Computed values

Compound	Space group	Case	Theory	Remark	Result	measured
cubic TaRuRhGa	F-43m, cubic	keeping the ZrRuRhGa lattice	HISS	-	density of states within about 0.2 eV of the Fermi level 0.781 states/eV per atom; mean Fermi velocity 2.854 10⁵ m/s	-
cubic Cs2PbZnF6	Fm-3m, cubic	keeping the Rb2PbZnF6 lattice	DFT (PBEsol)	-	static permittivity 11.4	-
cubic NaScOsH6	F-43m, cubic	P = 8 GPa	PBEsol+SOC	-	computed band gap 2.67 eV	-
stibnite Sb2S3	-	ε_[001] = +2%, uniaxial	PET-MAD-S 1.6+D3(BJ) (machine-learned potential)	-	energy relative to the unstrained cell 0.803 meV/atom; uniaxial stress, positive in tension 0.532 GPa	-
tetragonal LaCu2P2	I4/mmm, tetragonal	-	r2SCAN meta-GGA	-	lattice constant a 3.899 Å; lattice constant c 11.23 Å; density 6.382 g/cm³; mean distance to the nearest neighbour 2.507 Å	-
tetragonal CdAl2Te4	P-42m, tetragonal	-	revTPSS	-	mean electron mass 0.20 electron masses	-
orthorhombic Ge2N2O	Cmc21, orthorhombic	(001) plane strained biaxially by +1.6%, remaining dimensions unchanged	DFT (PBEsol)	-	lowest optical phonon at the zone centre (negative if imaginary) 137.4 cm⁻¹; mean electronic relative permittivity 4.164; long-wavelength refractive index (mean over directions) 2.041	Ge2N2O (phase not stated): refractive index = 1.8 (film, GeO2 layer nitrided by long ammonia anneal)
Cu2CaSnSSe3	Cm	-	r2SCAN+rVV10	-	mean electron mass 0.17 electron masses	-
In4GaPAs4	Imm2	-2.4% uniaxial strain along [010], other dimensions held	r2SCAN meta-GGA	without LO-TO splitting	top optical phonon 328 cm⁻¹	-
trigonal BaSrZn2O2S2	P3m1, trigonal	-	r2SCAN meta-GGA	-	static permittivity 11.0	-
α-GeSe	Pnma	-	GW (G0W0@PBE)	-	computed band gap 1.30 eV	band gap = 1.2 eV (optical)
rhombohedral KLaSe2	R-3m, rhombohedral	keeping the KSmSe2 lattice	HSE06 hybrid DFT	-	computed smallest direct gap 3.258 eV	-